Calculations on YScPdAu (Amm2) with DFT-r2SCAN yield an electrons per atom (filled shells, Y 4d) of 2.1, a band centre from the Fermi level (filled shells, Y 4d) of -2.53 eV, an electrons per atom (filled shells, Sc 3d) of 1.7, a band centre from the Fermi level (filled shells, Sc 3d) of -1.92 eV, an electrons per atom (filled shells, Pd 4d) of 9.3 and a band centre from the Fermi level (filled shells, Pd 4d) of -3.35 eV.
With r2SCAN+U, we obtain for CuMnO3F (Imma) a net magnetic moment of 0.00 μB per atom.
Calculations on LaPdZn3 (P63/mmc) with DFT-r2SCAN yield a formation energy of -0.46 eV per atom.
Calculations on PtMgSi (Pnma, #62) with DFT-r2SCAN yield a states at the Fermi level per eV per atom of its element (Pt 5d) of 0.18 and a states at the Fermi level per eV per atom of its element (Si 3p) of 0.38.
Calculations on TaFe2Ni9 (P4/mmm) with DFT-r2SCAN yield a mean Bader basin volume (Ta) of 12.2 Å³, a mean Bader basin volume (Fe) of 10.2 Å³ and a mean Bader basin volume (Ni) of 11.4 Å³.
Calculations on TiIrAuZn (P4mm) with DFT-r2SCAN yield a nearest neighbours (Ti–Ir) of 2.61 Å, a nearest neighbours (Ir–Zn) of 2.67 Å and a nearest neighbours (Au–Zn) of 2.75 Å.
With r2SCAN+U, we obtain for MnUO4 (Cmmm) a magnetisation of 0.74 T.
With DFT-r2SCAN, we obtain for Bi2Ag4Sr (R-3m, #166) a nearest neighbours (Ag–Bi) of 2.91 Å and a nearest neighbours (Sr–Bi) of 3.41 Å.
With r2SCAN+rVV10, we obtain for MgTlCsBr4 (P21/m, #11) a field gradient Vzz (Mg) of -0.28 ×10²¹ V/m², a field gradient's asymmetry (Mg) of 0.64, a quadrupole coupling size (Mg) of 1.36 MHz and a highest NQR line (Mg) of 0.382 MHz.
With DFT-r2SCAN, we obtain for Sr3ZnIn2 (Cmmm) an absorption of a small sphere in water (400 to 700 nm) of 31 μm²/μm³ and an absorption of a small sphere in water (700 to 1350 nm) of 7.1 μm²/μm³.
With r2SCAN+rVV10 shifted to the HSE06 gap, we obtain for C14H12N2O6Zn (C2/c, #15) an onset of direct absorption at 1 per μm of 3.56 eV, a calculated onset above band gap of 0.43 eV, an onset of direct absorption at 10 per μm of 3.58 eV, a direct absorption at 589 nm of 0.00 per μm and an efficiency of an ideal solar cell 0.5 μm thick by direct absorption of 1.5 %.
Calculations on IrLaO5 (P-1, #2) with DFT-r2SCAN yield a cohesive energy with spin-orbit coupling of 5.15 eV/atom.
With r2SCAN+rVV10, we obtain for Ag2CeBaBr8 (P-1, #2) a volume of 32.6 Å³ per atom.
Calculations on Au4CuPd3 (C2/m, #12) with DFT-r2SCAN yield a states at Fermi level with spin-orbit coupling of 0.33 per eV per atom.
Calculations on Sn6Au4La (I-42m, #121) with DFT-r2SCAN yield a resistivity times mean free path along worst axis of 31.7 ×10⁻¹⁶ Ω m².
Experiment gives Ti2Gd2O7 (Fd-3m) a density of 6660 kg/m³ and a bulk modulus of 176 GPa (high-pressure X-ray diffraction). Calculations on Ti2Gd2O7 (Cmc21, #36) with DFT-r2SCAN yield a shear modulus of 56.4 GPa, a Young's modulus of 151 GPa, a Poisson ratio of 0.34, a density of 6.55 g/cm³, a hydrostatic bulk modulus of 143 GPa and a universal anisotropy index of 1.5.
With DFT-r2SCAN, we obtain for Cu2Fr2F7 (C2/m, #12) a volume of 18.1 Å³ per atom.
Calculations on C12H8O2 (P21/c) with r2SCAN+rVV10 yield a formation energy of -0.07 eV per atom.
Calculations on Cs5Br4Cl (I4/mmm, #139) with r2SCAN+rVV10 yield an electron density of states mass of 0.39 m_e, an effective density of conduction states at 300 K of 6.1e+18 per cm³, a distance to the next conduction band of 0.34 eV, a hole mass of 2.6 m_e, a hole density of states mass of 12 m_e and an effective density of valence states at 300 K of 1.1e+21 per cm³.
With r2SCAN+rVV10 shifted to the HSE06 gap, we obtain for MnSmCsSe3 (Cmcm, #63) (remark: 4f levels left out) an onset of direct absorption at 1 per μm of 3.10 eV, a calculated onset above band gap of 0.22 eV, an onset of direct absorption at 10 per μm of 3.20 eV, a direct absorption at 589 nm of 0.00 per μm and an efficiency of an ideal solar cell 0.5 μm thick by direct absorption of 3.5 %.
With r2SCAN+rVV10, we obtain for InScCs2Te4 (Fddd, #70) a field gradient Vzz (Cs) of 4.33 ×10²¹ V/m², a field gradient's asymmetry (Cs) of 0.08, a quadrupole coupling size (Cs) of 0.359 MHz, a highest NQR line (Cs) of 0.077 MHz, a field gradient Vzz (Sc) of -0.83 ×10²¹ V/m² and a field gradient's asymmetry (Sc) of 0.06.
Calculations on TcTl3F7 (Cm, #8) with DFT-HSE06 yield a calculated least direct gap of 3.90 eV.
With DFT-r2SCAN, we obtain for Zr2AsPS2 (Imm2, #44) a permittivity at 633 nm (ε1) of 19 and a permittivity at 633 nm (ε2) of 8.3.
With r2SCAN+rVV10, we obtain for C15H10AgN5O4 (P21, #4) an electrons per atom (filled shells, Ag 4d) of 9.8, a band centre from the valence band top (filled shells, Ag 4d) of -2.07 eV, an electrons per atom (filled shells, C 2p) of 2.6, a band centre from the valence band top (filled shells, C 2p) of -5.27 eV, an electrons per atom (filled shells, O 2p) of 4.5 and a band centre from the valence band top (filled shells, O 2p) of -3.91 eV.